Calculated properties

Al2 As2 In2 P1 Sb1 in Pmm2 by MACE-MPA-0 (machine-learned potential) => G_VRH 27.45 GPa, E_Hill 71.73 GPa, maximum zone-centre vibrational frequency of the computational cell 356.4 cm⁻¹, ΔE_mix vs. Pmm2 In4PAs2Sb and Pmm2 Al4PAs2Sb 11.08 meV atom⁻¹, VRH Poisson's ratio 0.307, empirical-model Hv 4.145 GPa
Mg4 N8 Si1 Sn3 in R3m by PET-OMAD-S (machine-learned potential) => G_VRH 62.87 GPa, E_Hill 162.1 GPa, elastic modulus C11 240.1 GPa, elastic modulus C12 91.20 GPa, elastic modulus C13 62.97 GPa, elastic modulus C33 240.1 GPa
Cd1 Mg2 O5 Zn2 in R3m by SevenNet-0 (machine-learned potential) => G_VRH 34.75 GPa, E_Hill 94.50 GPa, elastic modulus C11 169.3 GPa, elastic modulus C12 82.38 GPa, elastic modulus C13 75.72 GPa, elastic modulus C33 206.4 GPa
magnesium orthogermanate in I-42d by MACE-MPA-0+D3(BJ) (machine-learned potential) => G_VRH 36.29 GPa, E_Hill 94.83 GPa, elastic modulus C11 103.7 GPa, elastic modulus C12 76.27 GPa, elastic modulus C13 63.34 GPa, elastic modulus C33 121.8 GPa [experiment: Mg2GeO4 (spinel, Fd-3m): shear modulus = 110 GPa (single crystal, 298 K)]
BiSb5Se2Te7 in Cm by SevenNet-l3i5+D3(BJ) (machine-learned potential) => G_VRH 15.59 GPa, E_Hill 40.80 GPa, VRH Poisson's ratio 0.309
rock-salt YP in Fm-3m by SevenNet-0 (machine-learned potential) => G_VRH 45.14 GPa, E_Hill 115.7 GPa, elastic modulus C11 179.0 GPa, elastic modulus C12 42.95 GPa, elastic modulus C44 34.11 GPa
AgBr in F-43m by r²SCAN+D4 => G_VRH 1.65 GPa, E_Hill 4.86 GPa, elastic modulus C11 34.82 GPa, elastic modulus C12 33.61 GPa, elastic modulus C44 3.14 GPa, VRH Poisson's ratio 0.476 [experiment: AgBr (Fm-3m): shear modulus = 8.8 GPa, Young's modulus = 24.7 GPa; AgBr (rock salt, Fm-3m): Poisson's ratio = 0.399 (single crystal, 300 K, Hill average of measured single-crystal constants, ultrasonic pulse)]
Ge4 Pd3 Pt1 in Cmc21 by PET-OMat-S (machine-learned potential) => G_VRH 45.15 GPa, E_Hill 121.1 GPa, maximum zone-centre vibrational frequency of the computational cell 231.9 cm⁻¹, VRH Poisson's ratio 0.341, polycrystalline P-wave velocity 4.321 km s⁻¹, polycrystalline shear wave velocity 2.124 km s⁻¹
Ba1 Cd1 Na2 Sb2 in Pmc21 by r²SCAN => G_VRH 14.33 GPa, E_Hill 36.99 GPa, maximum zone-centre vibrational frequency of the computational cell 184.0 cm⁻¹, VRH Poisson's ratio 0.290, polycrystalline P-wave velocity 3.197 km s⁻¹, polycrystalline shear wave velocity 1.738 km s⁻¹
Au9 Cd3 Pb2 Sn1 in R3 by MACE-MPA-0 (machine-learned potential) => G_VRH 10.00 GPa, E_Hill 28.54 GPa, maximum zone-centre vibrational frequency of the computational cell 132.6 cm⁻¹, VRH Poisson's ratio 0.427, polycrystalline P-wave velocity 2.474 km s⁻¹, polycrystalline shear wave velocity 0.882 km s⁻¹
zinc blende SiGe by r²SCAN => G_VRH 62.86 GPa, E_Hill 151.2 GPa, mixing enthalpy (reference states: Si and Ge, both in space group Fd-3m) 22.53 meV atom⁻¹, VRH Poisson's ratio 0.203, polycrystalline P-wave velocity 6.581 km s⁻¹, polycrystalline shear wave velocity 4.017 km s⁻¹
Al3 As1 In1 Sb3 in Pm by PET-OMAD-S (machine-learned potential) => G_VRH 26.63 GPa, E_Hill 67.83 GPa, maximum zone-centre vibrational frequency of the computational cell 333.9 cm⁻¹, ΔE_mix vs. Amm2 Al4AsSb3 and Amm2 In4AsSb3 9.910 meV atom⁻¹, VRH Poisson's ratio 0.273, empirical-model Hv 4.022 GPa
Ge3 N8 Si1 Sn2 in Pm by PET-MAD-S 1.6 (machine-learned potential) => G_VRH 60.35 GPa, E_Hill 161.8 GPa, maximum zone-centre vibrational frequency of the computational cell 945.8 cm⁻¹, ΔE_mix vs. Pm Ge3Si3N8 and Pm Ge3Sn3N8 15.83 meV atom⁻¹
zinc blende SiSn by PET-OMAD-S (machine-learned potential) => G_VRH 30.21 GPa, E_Hill 76.88 GPa, elastic modulus C11 83.84 GPa, elastic modulus C12 42.47 GPa, elastic modulus C44 38.95 GPa, VRH Poisson's ratio 0.272
Cs2 Hg1 S1 Te1 in Pmc21 by PET-MAD-S 1.6 (machine-learned potential) => G_VRH 5.44 GPa, E_Hill 14.34 GPa, maximum zone-centre vibrational frequency of the computational cell 348.1 cm⁻¹, ΔE_mix vs. Pbam Cs2HgS2 and Pbam Cs2HgTe2 10.48 meV atom⁻¹, VRH Poisson's ratio 0.318, polycrystalline P-wave velocity 2.048 km s⁻¹
niobium(III) nitride in I41md by GGA-PBE => G_VRH 231.9 GPa, E_Hill 558.0 GPa, elastic modulus C11 686.3 GPa, elastic modulus C12 142.8 GPa, elastic modulus C13 139.5 GPa, elastic modulus C33 608.1 GPa [experiment: NbN (hexagonal epsilon, P63/mmc): shear modulus = 201 GPa (ceramic, 300 K, ultrasonic measurements); NbN (ε, hexagonal, P63/mmc): Young's modulus = 480 GPa]